DFT results

TaRhAl2 (P4/mmm), substitutional Hf on the Ta site (Hf_Ta), 1 out of 8 / vdW-DF2 / density of states within about 0.4 eV of the Fermi level: 0.340 states/eV per atom
Ti2MoAlC2 (P6_3mc), neutral Al vacancy (V_Al), relative to the pure elements, supercell of 48 atoms / r2SCAN+SOC (remark: doubtful: it includes the strain energy of another functional's geometry) / formation energy: 3.17 eV
kesterite Cu2ZnGeS4 (I-4) / EV93 / calculated widest gap near the Fermi level: 1.052 eV / calculated gap between filled and empty levels: 1.052 eV [measured: band gap 2.11 eV (10 K, optical transmission)]
(100)-oriented VPd2NiGe2 surface (P2_1/m), 12.4-Å-thick slab / r2SCAN+rVV10 (remark: doubtful: it includes the strain energy of another functional's geometry) / surface energy: 1.27 J/m²
Zr3TiTe8 (R-3m), two-dimensional structure, 1-layer slab / HSE12s / calculated band gap: 0.00 eV
Rb2CuCl2Br2 (P2_1/c), substitutional Ag on the Cu site (Ag_Cu), 1 out of 4 / DFT-r2SCAN (remark: doubtful: it includes the strain energy of another functional's geometry) / substitution energy: 0.09 eV
UPdSn (P6_3/mmc), neutral Pd vacancy (V_Pd), relative to the pure elements, supercell of 36 atoms / DFT (LDA) (remark: doubtful: it includes the strain energy of another functional's geometry) / formation energy: 1.86 eV
Sr2Sn, (001) surface slab, ≈10 Å thick, Sr → Eu substitution at the outermost Sr sites / DFT-r2SCAN / electron affinity: 2.38 eV
(10-11)-oriented Yb5Si3 surface (P6_3/mcm), 7.1-Å-thick slab / DFT-HSE06 / calculated band gap: 0.00 eV
HgGeO3 (R-3c) / DFT-PBEsol / formation energy: -1.09 eV per atom
Na4CdAs2 (R-3m), neutral Na vacancy (V_Na) (10-fold site), 28-atom simulation cell / DFT-PBEsol (remark: doubtful) / net spin moment of the cell: 0.139 μB / largest spin moment on one atom: 0.011 μB
(110)-oriented Nb4RhPt3 surface (P4/mmm), 3.9-Å-thick slab / PET-OMAD-S (machine-learned potential) / surface energy: 2.49 J/m²